According to B2GP-PLYP-D3(BJ)//ωB97X-D3(BJ), the gas-phase dissociation TiCp(NH2)2 → TiCp(NH2) + NH2 (remark: not checked against measurements) has a bond dissociation energy at 0 K of 3.90 eV.

At the transition-state theory on r2SCAN+rVV10 level, the reaction MoCl5 → MoCl4* + Cl* at a full inhibitor layer of pyridine (bound by pyridine → pyridine*; 2.5 per nm²), less one molecule per cell, on clean Ru(0001) (lateral cell area 1.57 nm², under 10 Pa of gas) (remark: not checked against measurements; the product can fall back, so it assumes a further step that takes 1 s; with estimated vibrations) shows a log10 of the net rate per site in s⁻¹, ignoring competing reactions (250 °C) of 3.5, a log10 of the net rate per site in s⁻¹, ignoring competing reactions (400 °C) of 2.9 and a log10 of the net rate per site in s⁻¹, ignoring competing reactions (550 °C) of 2.5.

According to r2SCAN+rVV10, polar orthorhombic (Pca21) ZrO2 with Sc on 12.5% of the cation sites and compensating vacancies on 3.12% of the O sites (σ = 0, single SQS configuration, Zr28Sc4O62) (remark: the polar phase is strongly distorted) has a density of 5.722 g/cm³ and an effective polar phonon frequency of 256 cm-1.

At the r2SCAN level, a Zn atom (bonded to 4 O at 1.90 to 2.13 Å) in amorphous mixed oxide of indium, gallium and zinc in the atomic proportions 2:2:1 (no defects, quench #5) (remark: such values missed their lab check; a learned potential made the glass) shows a quadrupole coupling C_Q of ⁶⁷Zn of -34.1 MHz and a field-gradient asymmetry η of 0.64.

According to PBEsol on rescaled r2SCAN geometries, a free-standing (001) slab, 0.35 nm thick, of orthorhombic dinickel silicide (space group Pnma, No. 62) (6 atomic planes, Ni termination top and bottom, bulk-truncated d_12(Ni–Si) = 0.64 Å, 300 K, I ∥ [010]) (remark: not checked against measurements) has a ballistic conductance per width (Fermi level shifted by -0.2 eV) of 4.24 G₀/nm, a ballistic conductance per width (Fermi level shifted by -0.1 eV) of 5.48 G₀/nm, a ballistic conductance per width (Fermi level shifted by +0.1 eV) of 5.39 G₀/nm and a ballistic conductance per width (Fermi level shifted by +0.2 eV) of 5.37 G₀/nm.

According to RPBE, Si at the coincidence interface of Cu(111) with N-terminated TiN(111) (one solute atom per 0.66 nm², matched at 4:3 surface cells, rotated by 30°, TiN strained by -2.4% and -2.4%) (remark: not checked against measurements; an idealized interface, with no sites tried inside the TiN) has a segregation energy from a substitutional site in bulk Cu (negative if bound) (most stable site) of -0.30 eV.

At the PBEsol on r2SCAN geometries level, tungsten at the zirconium position in hexagonal zirconium boride (space group P6/mmm, No. 191) (remark: not checked against measurements; may not be converged with the cell's size) shows a solution energy (against bulk W and bulk Zr) of 2.66 eV.

According to r2SCAN, interstitial H in HfSiO4 (space group I41/amd) (charge +1, C1 symmetry, local vibrational mode: the highest of 4, mainly a stretch of O-H) has a share of the mode's kinetic energy (on the defect's H) of 0.94, a share of the mode's kinetic energy (on an O 1.00 Å from the defect's H) of 0.06 and an angle of the motion from the c axis (for the defect's H) of 87 degrees.

According to HSE06, interstitial H near the interface of amorphous SiO2 on amorphous InGaZnO4 (model 2) (host a-SiO2, depth from interface 2: 4.0 Å, bonded neighbors: 1 O at q = +1, 1 Si at q = -1) (remark: one site in one model) has a net spin moment (charge state 0) of 1 μB, an intrinsic atomic orbital (IAO) charge of the H atom (charge state 0) of 0.01 e and a largest Hirshfeld spin of one atom, on H (charge state 0) of 0.85 μB.

According to LAK on r2SCAN geometries, an O atom (bonded to 1 In, 1 Ga and 2 Zn; 3.22 Å from the defect) at interstitial H (charge +1; as a hydroxyl; nearest metals Ga at 2.3 Å, In at 2.8 Å, In at 2.9 Å, In at 3.2 Å and In at 3.3 Å) in low-density non-crystalline InGaZnO4 (mass density 5.53 g/cm³) (remark: such values missed their lab check; a learned potential made the glass) has a quadrupole coupling C_Q of ¹⁷O of 1.68 MHz.

According to r2SCAN+SOC + Boltzmann transport with a constant relaxation time, MgNi2Sn (space group Fm-3m) (r2SCAN structure) (remark: the same calculation in r2SCAN missed its lab check on Hall coefficients for a constant mean free path) has an ordinary weak-field Hall coefficient at 295 K (negative if electron-like) of 0.446 ×10⁻¹⁰ m³/C.

According to r2SCAN+rVV10//rev-vdW-DF2, the reaction Rh(EtCp)(chd)* → Rh(cyclo[CH2CHCHCHCHCH])(EtCp)* + H* on Rh(211) (chd: 1,3-cyclohexadiene) (remark: the same calculation in rev-vdW-DF2 missed its lab check; the slab's lower magnetic state isn't used; further bonds break past the saddle) has an activation barrier from the adsorbed reactant of 0.56 eV and an energy of the transition state relative to the gas-phase reactant of -3.68 eV.

According to HSE06 on r2SCAN+rVV10 geometries, Y-doped layered hexagonal Al0.67Sc0.33N (4.17% of cation sites, layers held flat) (σ = 0, single SQS configuration, Al30Sc16Y2N48) (remark: not checked against measurements) has an energy relative to the wurtzite phase of 84.2 meV per formula unit.

According to r2SCAN, interstitial H in non-crystalline In-Zn oxide of metal ratio In:Zn = 1:1 (E_F = E_CBM, μ = ½E(H2)) (remark: a learned potential made the glass; not checked against measurements) has a standard deviation over samples of the formation energy at the most stable site (charge +1) of 0.15 eV and a standard deviation over samples of the formation energy at the most stable site (charge -1, counting only the hydride at -1) of 0.23 eV.

At the r2SCAN level, fluorine at the oxygen position next to hydrogen at an interstitial site in α-quartz silicon(IV) oxide (space group P3_221, No. 154) (charge 0, atom: Si with 1 H at 1.44 Å and 3 O at 1.60 to 1.63 Å, 1.4 Å from the defect) shows a Bader charge of Si (ground state) of 3.10 e and a change in the Bader charge of Si (from the perfect crystal) of -0.13 e.

According to RPBE on rescaled PBEsol geometries, the (221) surface of nickel disilicide (fluorite structure, unreconstructed, terrace ending in a whole Si-Ni-Si layer, vicinal to (111), second lowest-energy edge termination in PBEsol at midway chemical potentials, whose least coordinated atom is Ni with 4 neighbours, with 1 fewer Si atom per period than the crystal and its terraces would have) (remark: not checked against measurements) has a work function of 4.53 eV.

According to scalar-relativistic LDA, a free pair of neutral gallium and bromine atoms (vs. E_cm, classical scattering on the repulsive part of V(r), lowest state found) (remark: not checked against measurements) has a momentum-transfer cross section (at 100 eV) of 3.88 Å², a momentum-transfer cross section (at 300 eV) of 2.42 Å², a momentum-transfer cross section (at 1000 eV) of 1.36 Å² and a momentum-transfer cross section (at 3000 eV) of 0.706 Å².

At the r2SCAN-D4//ωB97X-D3(BJ) level, the gas-phase dissociative electron attachment e⁻ + SnCl3(NHtBu) → SnCl2(NHtBu)⁻ + Cl (remark: not checked against measurements) shows a thermochemical threshold energy at 0 K of 0.27 eV.

According to r2SCAN, cubic MgAg2Zn intermetallic (space group Fm-3m, No. 225) has a lattice constant a of 6.422 Å. In experiments on MgAg2Zn (Fm-3m), a = 6.452 Å (diffraction).

According to r2SCAN ΔSCF on r2SCAN+rVV10 geometries, a P atom (bonded to 3 H, and to Hf of the surface) of intact adsorbed PH3 on amorphous HfO2 surface with OH at an areal density of 6.7 nm⁻² (adsorbed at a surface density of 0.84 × 10¹⁴ per cm²) (remark: its lab check passed, but had no case like this; one small patch, and a learned potential made the glass) has a core-level P 2p3/2 binding energy (from the vacuum level of the adsorbate-free surface, calibrated to one measured line) of 136.00 eV.

According to r2SCAN, interstitial O at the (111) twin boundary in MnP-type NiSi (0.88 solute atoms per nm²) (remark: not checked against measurements) has a segregation energy from the same sort of site in bulk NiSi (negative if bound) (most stable site) of -1.97 eV.

At the transition-state theory on r2SCAN+rVV10 level, tricarbonyl(trimethylenemethane)ruthenium adsorbed on a full inhibitor layer of acetic acid (bound by AcOH + OH* → C2H3O2* + H2O; 5.4 per nm²), less one molecule per cell, on a-Al2O3 slab with 7.2 surface OH per nm² (slab cell with a surface area of 1.11 nm²) (remark: not checked against measurements; one patch of a glass that a learned potential made; the reference layer relaxed to a lower form; the slab has a lower form; with estimated vibrations) shows a log10 of the rate constant of molecular desorption in s⁻¹ (150 °C) of 12.1.

According to r2SCAN, the Si-F complex (substitutional Si and off-center substitutional F on two Al sites) in cubic aluminium (space group Fm-3m, No. 225) (108-site supercell, pair separation 3.34 Å, lattice-site separation 4.88 Å, 2 common host neighbors, F coordinated by 3 Al) (remark: this method missed its lab check on indium's pairs in Cu and Ag; may include binding to the vacancy beside F) has a binding energy (positive if they attract) of 0.005 eV.

According to r2SCAN-D4//ωB97X-D3(BJ), gas-phase dissociative attachment (e + Rh(CO)3 → CO + Rh(CO)2⁻) (remark: not checked against measurements) has a thermochemical threshold energy at 0 K of -0.63 eV.

At the ωB97M-V//ωB97X-D3(BJ) level, the gas-phase dissociative electron attachment e⁻ + TiEtCl3 → TiCl3⁻ + C2H5 (remark: not checked against measurements; unsure, as CCSD(T) disagrees) shows a thermochemical threshold energy at 0 K of -0.19 eV.

At the HSE06 level, an O vacancy near the interface of SiO2 on polar 4H-SiC surfaces (depth 3.1 Å in a-SiO2 from interface 1, on Si-face 4H-SiC (0001), site with 2 Si bonds) (remark: one site in one model; a metastable level; this method missed its lab check) shows a vertical level above valence band of 4H-SiC (charge +2 to +1) of 3.32 eV, a relaxation energy after the vertical transition (charge +2 to +1) of 2.17 eV and a mass-weighted displacement ΔQ between the charge states (+2/+1) of 3.6 amu^½ Å.

At the PBEsol ΔSCF on r2SCAN+rVV10 geometries level, a surface W atom (bonded to 10 W, and to Mo of the adsorbate; level with the adsorbate-free surface's top heavy atom; one of 2 alike) beside reacted MoCl5 (split into Cl2Mo (on W) and 3 × Cl (on W)) on clean W(110) (adsorbed at a surface density of 0.88 × 10¹⁴ per cm²) (remark: its lab check passed, but had no case like this; other products may be lower) shows a core-level W 4f7/2 binding energy (from the Fermi level, calibrated to one measured line) of 31.08 eV and a core-level W 4f7/2 binding-energy shift (relative to the substrate's own line) of -0.31 eV.

According to rev-vdW-DF2, free-standing InSe monolayer with Sb at the Se site (remark: such values missed their lab check) has a transition level above valence band (+1/0) of -0.10 eV, a transition level below conduction band (+1/0) of 1.56 eV, a transition level relative to the vacuum level (+1/0) of -6.25 eV, a transition level above valence band (0/-1) of 0.71 eV, a transition level below conduction band (0/-1) of 0.75 eV and a transition level relative to the vacuum level (0/-1) of -5.45 eV.

According to r2SCAN, the exchange of a solute Co atom with a neighboring Nb vacancy in cubic columbium (space group Im-3m, No. 229) (migration path of 2.86 Å, initial-to-final site vector (0.5, 0.5, 0.5) in crystal coordinates) (remark: not checked against measurements) has an energy barrier of 1.07 eV.

At the rev-vdW-DF2 level, Rh(CH3)F5 adsorbed on Al/Rh-terminated RhAl(110) (remark: some starts fell apart, so it may be short-lived) shows a net Bader charge on the adsorbate of -1.84 e, a work function change on adsorption (one adsorbate per 1.01 nm²) of 1.41 eV and a highest harmonic wavenumber of the adsorbate of 3077 cm-1.

According to r2SCAN, an extra Al atom in low-density amorphous SiO2 (q = +1 e, Fermi level in mid-gap, arithmetic mean over the global-minimum sites of the cells) (remark: not checked against measurements; the glass is a bond-switching model) has a solution energy (against bulk Al) of 1.08 eV and a solution energy (against a free Al atom) of -2.51 eV.

At the r2SCAN+rVV10 level, the reaction BuSH → C4H9S* + H* (BuSH = butanethiol) on bare Mo(110) (1.12 nm² cell) shows a Bader charge of the reacting S atom at the transition state of -0.35 e and a Bader charge of the reacting H atom at the transition state of -0.05 e.